DFT results

r2SCAN shifted to the HSE06 gap gives KNaMoO4 in #11 a refractive index in the long-wavelength limit of 1.72, a high-frequency dielectric constant of 2.96, a refractive index at 589 nm of 1.75, a Δn(λ → ∞) of 0.059, a birefringence at 589 nm of 0.063 and an Abbe's number of 34.
r2SCAN+U predicts that FeGeSbO6 in #163 has a magnitude of the Fe spin magnetic moment with spin-orbit coupling of 4.10 μB.
r2SCAN+U predicts that LiMnF4 in #14 has a mean Mn spin magnetic moment including the spin polarization it induces of 4 μB.
DFT-r2SCAN gives ordered SrNi2Sb1.5As0.5 in #115 a NN Ni–As separation of 2.50 Å, a NN Ni–Sb separation of 2.50 Å and a NN Sr–Sb separation of 3.35 Å.
DFT-r2SCAN predicts that CaYCo in #63 has a bulk modulus B of 33 GPa.
r2SCAN + SOC gives CsGaO2 in Pbca a spin splitting of the valence band of 0.00 meV, a valence-band linear Rashba/Dresselhaus spin-splitting coefficient of 0.00 eV Å, a spin splitting ΔCB of 0.00 meV and a CB spin-splitting coefficient α of 0.00 eV Å.
r2SCAN+rVV10 predicts that AgMo6Te6 in #12 has a bare intraband plasma frequency ħω_p of 1.40 eV, a lowest unscreened intraband plasma energy over electric-field directions of 0.69 eV, a lowest volume plasmon energy Ep of 16.92 eV, an interband threshold energy Eib of 0.41 eV, a solar-weighted absorptance of an optically thick sample of 57 % and a VLT (10 nm film) of 26 %.
DFT-r2SCAN predicts that BaCuZn in #194 has an atomic volume of 26.4 Å3/atom.
DFT-r2SCAN gives B33 ZrNi an E_form of -0.46 eV/atom. When ZrNi (Cmcm) is measured, the formation enthalpy is -101 kJ/mol, or -0.523 eV per atom (give or take 0.016, by direct synthesis calorimetry).
DFT-r2SCAN predicts that Zr4CN in #109 has a wavelength at the reflectance minimum of 400 nm and a reflectivity at the bottom of the spectral dip of 37 %.
DFT-r2SCAN gives ordered LaGa0.5Al1.5 in #25 a NN Ga–Al separation of 2.52 Å, a first-neighbor distance r(Al–Al) of 2.56 Å, a NN La–Al separation of 3.36 Å and a NN La–Ga separation of 3.37 Å.
DFT-r2SCAN predicts that YAu2Al5 in #71 has an yttrium 4d occupation number per atom of 2.0, a centre of gravity of the occupied Y 4d states with respect to the Fermi energy of -2.85 eV, a gold 5d occupation number per atom of 9.5, a centre of gravity of the occupied Au 5d states with respect to the Fermi energy of -6.45 eV, an aluminum 3p occupation number per atom of 2.3 and a centre of gravity of the occupied Al 3p states with respect to the Fermi energy of -4.18 eV.